Calculated properties

PBEsol run on B2 AuZn in Pm-3m, biaxially strained by +0.8% in the (001) plane finished: mean atomic volume = 15 Å^3/atom [experiment: unstrained AuZn (Pm-3m): volume = 15.48 Å³/atom (diffraction)]
optB86b-vdW run on Ti in Fm-3m, -0.8% biaxial strain in the (111) plane finished: calculated band gap = 0.0 eV [experiment: unstrained Ti (hexagonal): band gap = 0 eV (a metal, no gap)]
LDA run on Zr in Fm-3m finished: DOS within ~0.2 eV of EF = 1.433 states/eV per atom, average electron speed at the Fermi level = 5.102 10⁵ m/s
LDA run on rutile-type RuO2 finished: mean atomic volume = 10 Å^3/atom [experiment: volume = 10.45 Å³/atom (diffraction)]
PBEsol run on Sr2PI in R-3m (remark: without LO-TO splitting) finished: top zone-centre optical mode = 224 cm⁻¹
PBEsol run on NaCl-type SrSe finished: Voigt–Reuss–Hill shear modulus = 29.21 GPa, Hill-averaged Young's modulus = 72.18 GPa, elastic tensor component C11 = 106.9 GPa, elastic tensor component C12 = 14.70 GPa, elastic tensor component C44 = 21.34 GPa, Voigt-Reuss-Hill Poisson ratio ν_VRH = 0.235
PBE run on ordered K0.75Na0.25Cl in Pm-3m finished: enthalpy of mixing ΔH_mix from the Fm-3m end members NaCl and KCl = 30.82 meV per atom
PET-OMAD-S (machine-learned potential) run on TaMo in Pm-3m finished: bulk elastic modulus = 215 GPa
PBEsol run on Si2GeC in P-4m2 (remark: doubtful: the cell and its end members may not have kept one structure) finished: enthalpy of mixing ΔH_mix from the F-43m end members SiC and SiGe = 406.1 meV per atom
PBE+D3 run on zinc-blende AlAs in F-43m, +1.6% uniaxial strain along [001] (remark: without LO-TO splitting) finished: top zone-centre optical mode = 350 cm⁻¹ [experiment: unstrained AlAs (zinc blende, F-43m): highest zone-centre phonon = 363 cm⁻¹ (Raman)]
r2SCAN run on B1 LiCl finished: lattice parameter a = 5.091 Å, volumetric mass density = 2.134 g/cm^3, average nearest-neighbour interatomic distance = 2.546 Å, average distance between Cl and its 6 nearest neighbours = 2.546 Å [experiment: a = 5.13 Å (cF8), density = 2.068 g/cm³ (rock salt, 295 K, X-ray density)]
LDA run on c-Si, under 1.5 GPa finished: calculated band gap = 0.5 eV [experiment: Si (diamond structure, Fd-3m) at ambient pressure: band gap = 1.12 eV]
PBEsol run on SiC in Imm2 finished: calculated band gap = 0.1 eV [experiment: SiC (α (mainly 6H), P63mc): band gap = 2.86 eV (298 K)]
r2SCAN run on L10 TiGa finished: DOS within ~0.2 eV of EF = 0.618 states/eV per atom, average electron speed at the Fermi level = 4.704 10⁵ m/s, Voigt–Reuss–Hill shear modulus = 79.56 GPa, Hill-averaged Young's modulus = 197.5 GPa, elastic tensor component C11 = 216.2 GPa, elastic tensor component C12 = 71.15 GPa
r2SCAN run on Co2P in Fm-3m finished: bulk elastic modulus = 244 GPa
r2SCAN+D3(BJ) run on cubic BaSnO3 in Pm-3m, under 10 GPa finished: mean atomic volume = 13 Å^3/atom [experiment: BaSnO3 (Pm-3m) at ambient pressure: volume = 13.87 Å³/atom (diffraction)]